Calculated properties

HSEsol run on HfMoTiN3 (P-3m1) finished: volume = 10 Å³ per atom
DFT-r2SCAN run on Ta4Pt (R-3m) (remark: without LO-TO splitting) finished: highest zone-center phonon = 188 cm⁻¹
LDA+U run on Sr4TiSnO8 (C2/m) (remark: doubtful) finished: hole mass (harmonic mean over directions) = 1.831 m_e
HSE12s run on Si4GeC3 (P-43m) finished: calculated band gap = 0.0 eV
DFT-r2SCAN run on keutschite (AgCu2AsS4) finished: hole mass (harmonic mean over directions) = 0.215 m_e
DFT-r2SCAN run on CuAu-type InGaAs2 finished: volume = 26 Å³ per atom
DFT-r2SCAN run on CsSnI3 (I4/mcm) finished: lowest optical phonon at the zone centre (negative if imaginary) = -28.35 cm⁻¹
DFT-HSE06 run on CdInPS (R3m), -1.2% uniaxial strain along [0001] finished: calculated band gap = 1.6 eV
HSE03 run on Hf2Zr2CN3 (P-3m1) finished: calculated band gap = 0.0 eV
PET-OMat-S (machine-learned potential) run on Y2B (R-3m) (remark: doubtful: it relaxed to a cell whose proportions differ from the given one's by over 8%) finished: volume = 26 Å³ per atom
DFT-HSE06 run on In2AlGaSbAs3 (Cm) finished: mean distance from the Sb site to its 4 nearest neighbours = 2.711 Å
DFT-r2SCAN run on Ca2Bi3 (Immm) finished: elastic Debye temperature = 151.1 K
r²SCAN+D3(BJ) run on 1T-TiTe2, +1.5% shear strain between [1-100] and [11-20] finished: mean distance to the nearest neighbour = 2.754 Å, shortest distance from Ti to its first shell of neighbours = 2.754 Å, longest distance from Ti to its first shell of neighbours = 2.767 Å
BEEF-vdW run on NiAs-type MgTe (P63/mmc), +3% shear strain between [1-100] and [11-20] finished: calculated smallest direct gap = 1.805 eV; vs experimental value: unstrained MgTe (F-43m): band gap 3.5 eV (quoted in the Experimental column of Table 1)
DFT-PBEsol run on V2CGe (R-3m) (remark: doubtful: the cell is unstable against strain in DFT) finished: elastic constant C11 = 284.8 GPa, elastic constant C12 = 136.7 GPa, elastic constant C13 = 130.7 GPa, elastic constant C33 = 301.7 GPa, elastic constant C44 = -12.43 GPa
QSGW run on Li2ZrF6 (P-31m) finished: calculated band gap = 13.1 eV
DFT-PBEsol run on Co3Ge (Pm-3m) finished: magnetic moment = 0.6 μB per atom
r²SCAN+D3(BJ) run on VSnS2Se2 (Pm), at 6 GPa finished: lattice constant a = 5.371 Å, lattice constant b = 3.459 Å, lattice constant c = 6.296 Å, density = 5.562 g/cm³, mean distance to the nearest neighbour = 2.440 Å, mean distance from the V site to its 6 nearest neighbours = 2.440 Å
PET-OMat-S (machine-learned potential) run on ZrNbNiSi3 (Amm2) finished: volume = 16 Å³ per atom
DFT-r2SCAN run on Sr2AuSb (I4/mmm) finished: volume = 31 Å³ per atom
HISS run on V2MnIr3 (P4/mmm) (remark: doubtful) finished: volume = 14 Å³ per atom
HISS run on Pd2Au2Zn (I4/mmm) finished: elastic constant C33 = 174.2 GPa, elastic constant C44 = 69.99 GPa, Poisson's ratio (Hill average) = 0.376, longitudinal speed of sound in a polycrystal = 3.791 km/s, transverse speed of sound in a polycrystal = 1.689 km/s, elastic Debye temperature = 227.0 K
PET-OMAD-S (machine-learned potential) run on Na2MgSnSe4 (I-4) (remark: doubtful: it relaxed to a cell whose proportions differ from the given one's by over 8%; without LO-TO splitting) finished: highest zone-center phonon = 298 cm⁻¹
PBEsol+DMFT run on Cu2SiO4 (I-42d), -0.8% biaxial strain in the (001) plane finished: largest lasting moment of a d shell in the paramagnet = 0.956 μB, largest instantaneous moment of a d shell = 0.980 μB
DFT-r2SCAN run on PbSi3 (P3m1) finished: volume = 24 Å³ per atom
r²SCAN+D3(BJ) run on Sr2GeO4 (Fddd) finished: formation energy = -2.8 eV per atom
DFT-PBEsol run on Ag2AlF5 (Immm) finished: lowest optical phonon at the zone centre (negative if imaginary) = 75.10 cm⁻¹, mean electronic relative permittivity = 2.926, long-wavelength refractive index (mean over directions) = 1.710
DFT-HSE06 run on ZnCuSi (F-43m), on the lattice of AuCuSi finished: calculated band gap = 0.0 eV
DFT-PBEsol run on HfPdSi (C2/m) finished: density of states within about 0.2 eV of the Fermi level = 0.382 states/eV per atom, shear modulus (Hill average) = 86.74 GPa, Young's modulus (Hill average) = 224.7 GPa, energy relative to the Pnma structure = 92.26 meV/atom, Poisson's ratio (Hill average) = 0.295, longitudinal speed of sound in a polycrystal = 5.224 km/s
rVV10 run on Cl (P21/c) (remark: without LO-TO splitting) finished: highest zone-center phonon = 421 cm⁻¹; vs experimental value: Cl (Cmce): highest zone-centre phonon 539 cm⁻¹ (Raman spectroscopy)
DFT-PBEsol run on Mo2CSi (P63/mmc) (remark: without LO-TO splitting) finished: highest zone-center phonon = 610 cm⁻¹
DFT-HSE06 run on AsTe (I4/mmm) finished: formation energy = 0.1 eV per atom